{"compound": "tetragonal Pd5BiSe", "space_group": "P4/mmm", "method": "r²SCAN", "cell parameter a [Å]": 4.177, "c-axis lattice parameter [Å]": 7.026}
{"compound": "monoclinic ordered Cs0.5Rb0.5TlI2", "space_group": "P2/m", "method": "HSE06", "cell parameter a [Å]": 9.032, "unit-cell edge length b [Å]": 5.210, "c-axis lattice parameter [Å]": 9.040}
{"compound": "Cs2Li3Br5", "space_group": "C2/m", "method": "HSE06", "cell parameter a [Å]": 15.78, "unit-cell edge length b [Å]": 4.392, "c-axis lattice parameter [Å]": 10.15, "density [g/cm^3]": 3.572, "avg. NN distance rNN [Å]": 2.759, "cell angle beta (conventional cell) [°]": 114.9}
{"compound": "tetragonal BeZnS2", "space_group": "I-42d", "method": "HSE06", "cell parameter a [Å]": 5.161, "c-axis lattice parameter [Å]": 10.12, "density [g/cm^3]": 3.414, "avg. NN distance rNN [Å]": 2.170, "minimum interatomic distance [Å]": 2.115}
{"compound": "hexagonal ordered Ba0.5Ca0.5As", "space_group": "P-6m2", "method": "r²SCAN", "cell parameter a [Å]": 4.776, "c-axis lattice parameter [Å]": 6.404}
{"compound": "Ni3Ti-type TiPd3", "system": "tungsten on the palladium site (W_Pd) (site 2 of 2), 1/36 substitution", "method": "r²SCAN", "cell parameter a [Å]": 5.515, "c-axis lattice parameter [Å]": 8.989, "average bond length at the dopant site (12 nearest neighbors) [Å]": 2.750, "relative change in volume per atom [%]": 0.385}
{"compound": "monoclinic W6Mo", "space_group": "C2/m", "method": "r²SCAN", "cell parameter a [Å]": 18.22, "unit-cell edge length b [Å]": 4.481, "c-axis lattice parameter [Å]": 2.747, "density [g/cm^3]": 17.85, "avg. NN distance rNN [Å]": 2.744, "cell angle beta (conventional cell) [°]": 95.80}
{"compound": "tetragonal Sc2Pd2Ag", "space_group": "P4/mbm", "method": "r²SCAN", "cell parameter a [Å]": 7.412, "c-axis lattice parameter [Å]": 3.350}
{"compound": "orthorhombic tantalum pentoxide", "space_group": "Cmmm", "system": "silver on the tantalum site (Ag_Ta), 1/8 substitution", "method": "r²SCAN", "cell parameter a [Å]": 3.888, "unit-cell edge length b [Å]": 12.96, "c-axis lattice parameter [Å]": 3.857, "average bond length at the dopant site (6 nearest neighbors) [Å]": 2.024, "relative change in volume per atom [%]": 0.702}
{"compound": "orthorhombic ordered PbSe0.5Te0.5", "space_group": "Imma", "system": "antimony on the tellurium site (Sb_Te) (site 2 of 2), doped with 12.5% antimony", "method": "r²SCAN", "cell parameter a [Å]": 8.964, "unit-cell edge length b [Å]": 12.74, "c-axis lattice parameter [Å]": 8.961, "average bond length at the dopant site (6 nearest neighbors) [Å]": 3.130, "relative change in volume per atom [%]": -0.721}
{"compound": "vanadium diselenide", "system": "2D form", "method": "r²SCAN", "cell parameter a [Å]": 3.347, "geometric thickness (center to center of the outermost atoms) [Å]": 3.162}
{"compound": "monoclinic ordered MoSe1.8Te0.2", "space_group": "Cm", "method": "r²SCAN+D3(BJ)", "cell parameter a [Å]": 13.29, "unit-cell edge length b [Å]": 3.329, "c-axis lattice parameter [Å]": 14.98, "density [g/cm^3]": 6.940, "avg. NN distance rNN [Å]": 2.536, "cell angle beta (conventional cell) [°]": 107.9}
{"compound": "orthorhombic Y2ZnAl", "space_group": "Amm2", "system": "cadmium on the zinc site (Cd_Zn), 1/6 substitution", "method": "r²SCAN", "cell parameter a [Å]": 4.434, "unit-cell edge length b [Å]": 3.827, "c-axis lattice parameter [Å]": 11.51, "average bond length at the dopant site (2 nearest neighbors) [Å]": 2.814, "relative change in volume per atom [%]": 1.159}
{"compound": "monoclinic ordered Ga0.5Al0.5BP2", "space_group": "Pm", "method": "r²SCAN", "cell parameter a [Å]": 6.112, "unit-cell edge length b [Å]": 3.531, "c-axis lattice parameter [Å]": 6.256}
{"compound": "Ga3Al3P5As", "space_group": "P2", "system": "Zn substituting for Al (next to 1 As and 3 P), 1 in 6", "method": "r²SCAN", "cell parameter a [Å]": 5.464, "unit-cell edge length b [Å]": 5.480, "c-axis lattice parameter [Å]": 8.742, "average bond length at the dopant site (4 nearest neighbors) [Å]": 2.383, "relative change in volume per atom [%]": -0.286}
{"compound": "β-yttrium disilicate", "system": "tin on the yttrium site (Sn_Y), 1/6 substitution", "method": "HSE06", "cell parameter a [Å]": 6.865, "unit-cell edge length b [Å]": 8.984, "c-axis lattice parameter [Å]": 4.722, "average bond length at the dopant site (6 nearest neighbors) [Å]": 2.256, "relative change in volume per atom [%]": -0.395}
{"compound": "TiNb2Zn6", "space_group": "P6/mmm", "method": "r²SCAN", "cell parameter a [Å]": 7.303, "c-axis lattice parameter [Å]": 2.956}
{"compound": "tetragonal Sr4YTe5", "space_group": "I4/m", "method": "r²SCAN", "cell parameter a [Å]": 10.39, "c-axis lattice parameter [Å]": 6.578, "density [g/cm^3]": 5.038, "avg. NN distance rNN [Å]": 3.211, "minimum interatomic distance [Å]": 3.145}
{"compound": "wurtzite-stannite Ag2HgSnSe4", "method": "r²SCAN", "cell parameter a [Å]": 8.476, "unit-cell edge length b [Å]": 7.497, "c-axis lattice parameter [Å]": 7.102, "density [g/cm^3]": 6.262, "avg. NN distance rNN [Å]": 2.589, "average distance from Se to its 4 nearest neighbors [Å]": 2.641, "measured": "a = 8.461, b = 7.34, c = 6.99 Å (diffraction, on the paper's own axes), density = 6.523 g/cm³ (orthorhombic, calculated from X-ray data)"}
{"compound": "rhombohedral YInSe2", "space_group": "R-3m", "system": "hafnium on the yttrium site (Hf_Y), 1/7 substitution", "method": "r²SCAN", "cell parameter a [Å]": 4.082, "c-axis lattice parameter [Å]": 23.39, "average bond length at the dopant site (6 nearest neighbors) [Å]": 2.711, "relative change in volume per atom [%]": -1.654}
{"compound": "hexagonal TaNbCAs", "space_group": "P6_3mc", "system": "tungsten on the tantalum site (W_Ta), 1/8 substitution", "method": "r²SCAN", "cell parameter a [Å]": 3.336, "c-axis lattice parameter [Å]": 11.82, "average bond length at the dopant site (3 nearest neighbors) [Å]": 2.170, "relative change in volume per atom [%]": -0.357}
{"compound": "orthorhombic ordered Ga0.75Al0.25As", "space_group": "Pmm2", "system": "germanium on the gallium site (Ge_Ga) (site 2 of 2), 1/12 substitution", "method": "r²SCAN", "cell parameter a [Å]": 4.027, "unit-cell edge length b [Å]": 8.047, "c-axis lattice parameter [Å]": 5.690, "average bond length at the dopant site (4 nearest neighbors) [Å]": 2.519, "relative change in volume per atom [%]": 1.031}
{"compound": "tetragonal MgIr2O6", "space_group": "P4_2/mnm", "method": "r²SCAN", "cell parameter a [Å]": 4.520, "c-axis lattice parameter [Å]": 9.276, "density [g/cm^3]": 8.845, "avg. NN distance rNN [Å]": 1.940, "minimum interatomic distance [Å]": 1.921}
{"compound": "famatinite Cu3SbS4", "space_group": "I-42m", "system": "Mg substituting for Cu (site 2 of 2), 1 in 12", "method": "r²SCAN", "cell parameter a [Å]": 5.419, "c-axis lattice parameter [Å]": 10.80, "average bond length at the dopant site (4 nearest neighbors) [Å]": 2.440, "relative change in volume per atom [%]": 2.346}